Benchmark for KSrPO4 (Pnma)

### Volume
| source | value | notes |
|---|---|---|
| lab | 14.08 Å³/atom | 293 K, diffraction |
| r2SCAN+rVV10 | 13.78 Å³/atom | calculated |
| r2SCAN meta-GGA | 14.02 Å³/atom | calculated |

### Bulk modulus
| source | value | notes |
|---|---|---|
| lab | 60 GPa | orthorhombic, high-pressure powder XRD |
| r2SCAN meta-GGA | 69 GPa | calculated |
| r2SCAN+rVV10 | 74 GPa | calculated |